Calculated properties

rhombohedral Li₄Ag₂PbBi [R3m] by DFT (PBEsol) → cell volume per atom 18.6 Å^3/atom
orthorhombic Sc₃YGaN₅ [Cmcm] by DFT (PBEsol) → cell volume per atom 11.6 Å^3/atom
half-Heusler ScAuSn [F-43m] by r2SCAN meta-GGA → cell volume per atom 22.5 Å^3/atom [lab value: volume = 22.04 Å³/atom (diffraction)]
B2 FeRh [Pm3̄m] by DFT (PBEsol) → cell volume per atom 13.0 Å^3/atom [lab value: volume = 13.41 Å³/atom (diffraction)]
tetragonal GeSc₂S₄ [I4̄m2] by DFT-LDA → cell volume per atom 19.3 Å^3/atom
cubic Co₃Cu [Pm3̄m] by MEAM (force field) → cell volume per atom 11.4 Å^3/atom
monoclinic MgGa₂SnN₄ [Pm] by DFT (PBEsol) → cell volume per atom 12.6 Å^3/atom
monoclinic Al₅InAs₅P [Cm] by GFN1-xTB (tight binding) → cell volume per atom 22.2 Å^3/atom